compound & space group & system & measured & functional & remark & result \\
\hline
Li$_{3}$BS$_{3}$ & Pnma & - & - & DFT (PBEsol) & - & theoretical maximum bandgap in the neighbourhood of the Fermi energy 2.916 eV; theoretical HOMO-LUMO energy gap ΔE$_{HL}$ 2.916 eV \\
ordered Ge$_{0.5}$Si$_{0.5}$O$_{2}$ & P2$_{1}$/c & (0 1 0) facet, 6.5 Å film & - & PET-OMAD-S (machine-learned potential) & - & specific surface energy 1.1 J/m^2 \\
CrNb$_{2}$CN$_{2}$ & Immm & (0 0 1) facet, 18.4 Å film & - & DFT (PBEsol) & - & vacuum work function 3.5 eV \\
W3MoSi8 & Cmmm & neutral W vacancy (site 1 of 2), 36-atom cell, from the pure elements & - & DFT (r2SCAN) & - & defect formation enthalpy ΔH$_{f}$ 3.5 eV \\
Al$_{3}$As$_{2}$Sb & P3m1 & neutral missing Al atom (VAl) (site 3 of 6), 48-atom cell & - & hybrid DFT (HSE06) & doubtful & theoretical maximum bandgap in the neighbourhood of the Fermi energy 0.932 eV; total magnetization of the cell 0.500 μ_B; maximum local spin moment 0.095 μ_B \\
In$_{3}$AsSb$_{2}$ & P3m1 & (11$\bar{2}$0) facet, 9.0 Å film & - & DFT (PBEsol) & - & VBM depth below vacuum 4.7 eV \\
ordered HgS$_{0.5}$Te$_{0.25}$Se$_{0.25}$ & P$\bar{4}$m2 & neutral Se antisite on the Te site (SeTe), 32-atom cell, from the pure elements & - & DFT (PBEsol) & - & defect formation enthalpy ΔH$_{f}$ -0.2 eV \\
ordered K$_{0.5}$Na$_{0.5}$F & R$\bar{3}$m & (11$\bar{2}$0) facet, 8.7 Å film & - & SevenNet-l3i5 (machine-learned potential) & - & specific surface energy 0.4 J/m^2 \\
GeSb$_{2}$SeTe$_{3}$ & R3m & two-dimensional (2D) nanosheet, 2 layers & - & rev-vdW-DF2 & - & average nearest-neighbour interatomic distance 2.951 Å; thickness excluding van der Waals radii 24.52 Å; average layer-to-layer distance 13.72 Å \\
Cd$_{2}$AlCr$_{3}$S$_{8}$ & R$\bar{3}$m & - & - & r2SCAN+rVV10 & - & polycrystalline transverse sound velocity 2.913 km/s; Debye temperature from elastic constants 363.2 K \\
Ta$_{3}$Ge$_{2}$Si$_{4}$ & C222 & - & - & PET-OMat-S (machine-learned potential) & - & Hill-averaged shear modulus G$_{H}$ 117.0 GPa; Young's modulus (Voigt–Reuss–Hill average) 285.5 GPa \\
MoVS$_{4}$ & Pmmn & two-dimensional (2D) nanosheet, 1 layer & - & PBE+D3(BJ) & - & cleaving energy 0.6 J/m^2 \\
HfReS2Se2 & P-6m2 & - & - & LAK & - & density of states within about 0.4 eV of the Fermi energy 0.331 states/eV per atom \\
KAgTe & P4/nmm & neutral Te-on-Ag antisite, 24-atom cell, from the pure elements & - & revPBE & doubtful: it includes the strain energy of another functional's geometry & defect formation enthalpy ΔH$_{f}$ 2.1 eV \\
MnPdGe & P-62m & - & volume 15.17 Å³/atom (diffraction) & DFT (PBEsol) & - & mean atomic volume 14 Å3/atom \\
ordered Mg$_{0.5}$Zn$_{0.5}$O & I4$_{1}$/amd & - & - & DFT (r2SCAN) & - & unit-cell edge length a 4.228 Å; lattice constant c 8.516 Å \\
defect chalcopyrite CdGa$_{2}$Se$_{4}$ & I$\bar{4}$ & neutral missing Cd atom (VCd), under +3% of biaxial strain in the (001) plane, 35-atom cell, from the pure elements & - & DFT (LDA) & doubtful: it includes the strain energy of another functional's geometry & defect formation enthalpy ΔH$_{f}$ 3.1 eV \\
α-quartz GeO$_{2}$ & - & - & band gap 6.6 eV (hexagonal, quartz type) & DFT (PBEsol) & - & theoretical band gap 3.4 eV \\
ordered InP$_{0.5}$As$_{0.25}$Sb$_{0.25}$ & R3m & neutral Sb antisite on the In site (SbIn) (next to 1 P and 3 Sb), 32-atom cell & - & DFT (PBEsol) & - & theoretical HOMO-LUMO energy gap ΔE$_{HL}$ 0.000 eV \\
Ga2AlP2Sb & P3m1 & - & - & DFT (PBEsol) & - & mean atomic volume 23 Å3/atom \\
hcp Al & P6$_{3}$/mmc & neutral N interstitial defect ($\mathrm{N_{i}}$), 36-atom cell & - & DFT (PBEsol) & - & density of states within about 0.4 eV of the Fermi energy 0.403 states/eV per atom \\
Ga$_{5}$P$_{2}$N$_{2}$As & Cm & - & - & DFT (LDA) & - & density of states within about 0.4 eV of the Fermi energy 0.033 states/eV per atom \\
Co$_{4}$NiSi$_{10}$ & C2/m & neutral Ni antisite on the Si site (NiSi) (site 1 of 5), 45-atom cell & - & DFT (r2SCAN) & - & density of states within about 0.4 eV of the Fermi energy 0.292 states/eV per atom \\
α-cristobalite SiO$_{2}$ & - & neutral missing Si atom (VSi), 24-atom cell, O-rich & - & DFT (PBE) & doubtful: it includes the strain energy of another functional's geometry & defect formation enthalpy ΔH$_{f}$ 7.1 eV \\